crystal, symmetry, case, theory, remark, result, measured
L11 NiCu, -, -, RPBE, doubtful: it includes the strain energy of another functional's geometry, formation energy 0.1 eV/atom, -
Mg2Cd, Cmcm, [010] axis strained uniaxially by +1.6%, DFT-PBE, -, computed band gap 0.0 eV, -
ordered In0.5Ga0.5S, -, "two-dimensional structure, both in-plane lattice constants changed by +2%", HSEsol, -, computed smallest direct gap 2.327 eV, -
PbHgS2, P3m1, cell parameters taken from PbHgSe2, DFT (LDA), -, computed band gap 0.4 eV, -
ZrSiO4 (zirconium(IV) silicate), R-3m, at 4 GPa, DFT-PBE, -, lattice constant a 5.445 Å; lattice constant c 30.81 Å; density 2.309 g/cm³; mean distance to the nearest neighbour 1.738 Å; shortest distance from Zr to its first shell of neighbours 1.894 Å; longest distance from Zr to its first shell of neighbours 1.982 Å, "ZrSiO4 (zircon, I41/amd) at ambient pressure: density 4.7 g/cm³ (mineral)"
Pb2TiHfO6, I4mm, -, hybrid DFT (HSE06), -, computed band gap 3.8 eV, -
ζ-dimanganese nitride, -, [001] axis strained uniaxially by +1.2%, DFT-PBE, -, volume 10 Å³/atom, -
GeSi5, P3m1, -, GFN1-xTB (tight binding), -, volume 22 Å³/atom, -
Ba2SnTiO6, P4/mmm, -, DFT-PBEsol, -, computed band gap 1.9 eV, -
CdCrTe2, R3m, -, PET-OMat-S (machine-learned potential), -, lowest optical phonon at the zone centre (negative if imaginary) 31.36 cm⁻¹, -
ordered Ga0.2Al0.8Sb, Imm2, "(100) plane strained biaxially by +1.5%, remaining dimensions unchanged", DFT-PBEsol, without LO-TO splitting, highest zone-center phonon 308 cm-1, -
Ta2O5 (ditantalum pentoxide), Pmmn, "(010) biaxial strain, ε = -1.5%", MACE-MPA-0+D3(BJ) (machine-learned potential), -, volume 14 Å³/atom, unstrained Ta2O5 (Pmmm): volume 12.73 Å³/atom (diffraction)